DFT results

HfSnTe3 in Pnma by r2SCAN+rVV10 -> K0 24 GPa
SmNaS2 in R-3m, no. 166 by r²SCAN -> volume 24 A^3/atom
Cs8NaAu6 in R-3, (12-32) surface by r²SCAN (remark: perhaps lowered by a distortion) -> surface formation energy 0.2 J m⁻²
Eu2SiS4 in P21/m, no. 11 by r²SCAN -> volume 24 A^3/atom [lab value: volume 23.93 Å³/atom (100 K, diffraction)]